Computed values

1. ordered Sn0.125Ge0.875 in Pmm2: SevenNet-l3i5 (machine-learned potential) (remark: without LO-TO splitting) maximum zone-center phonon frequency (no LO-TO splitting) 227 1/cm; vs observed: Sn0.125Ge0.875 (alloy, diamond cubic, biaxially strained, Fd-3m): highest zone-centre phonon = 291.1 cm⁻¹ (film, 300 K, Raman spectroscopy)
2. InGaNSb in P3m1: GGA-PBEsol (remark: without LO-TO splitting) maximum zone-center phonon frequency (no LO-TO splitting) 535 1/cm
3. TiRu2Al in P4/mmm: DFT-LDA (remark: without LO-TO splitting) maximum zone-center phonon frequency (no LO-TO splitting) 374 1/cm
4. B3 zinc oxide, +1.5% strain applied along the [111] axis: PET-OMat-S (machine-learned potential) (remark: without LO-TO splitting) maximum zone-center phonon frequency (no LO-TO splitting) 357 1/cm; vs observed: unstrained ZnO (P63mc): highest zone-centre phonon = 551.7 cm⁻¹ (single crystal, 10 K, inelastic neutron scattering)
5. β-NaFeO2-type magnesium silicon nitride: GGA-PBEsol (remark: without LO-TO splitting) maximum zone-center phonon frequency (no LO-TO splitting) 946 1/cm; vs observed: highest zone-centre phonon = 1026 cm⁻¹ (wurtzite-derived orthorhombic, powder, Raman)
6. CuAu-ordered GaP0.5As0.5 in P-4m2, under biaxial strain of -3% in the (001) plane, other dimensions fixed: GGA-PBEsol (remark: without LO-TO splitting) maximum zone-center phonon frequency (no LO-TO splitting) 372 1/cm
7. intermetallic ThRh2 in P6_3/mmc, P = 4.5 GPa: PET-OMat-S (machine-learned potential) (remark: without LO-TO splitting) maximum zone-center phonon frequency (no LO-TO splitting) 159 1/cm
8. rocksalt lead selenide in Fm-3m, ε_biax = +1.6% in the (001) plane: GGA-PBE (remark: without LO-TO splitting) maximum zone-center phonon frequency (no LO-TO splitting) 35 1/cm; vs observed: unstrained PbSe (NaCl type, Fm-3m): zone-centre TO phonon = 44 cm⁻¹ (77 K)